Calculations on TaNbO5 in P21/m, monoclinic with DFT (r2SCAN) yield a formation energy of -2.98 eV/atom.
Calculations on TiMo2N3 in P63/mmc, hexagonal with DFT-PBE yield a formation energy of -0.77 eV/atom.
With DFT-PBEsol, we obtain for TiSb in Fm-3m a formation energy of -0.35 eV/atom. When TiSb (P63/mmc) is measured, the formation enthalpy is -127 kJ/mol (give or take 0.025, at 298 K, by direct synthesis calorimetry).
With PET-OMAD-S (machine-learned potential), we obtain for In3GaNSb3 in Pmm2, orthorhombic a formation energy of 0.11 eV/atom.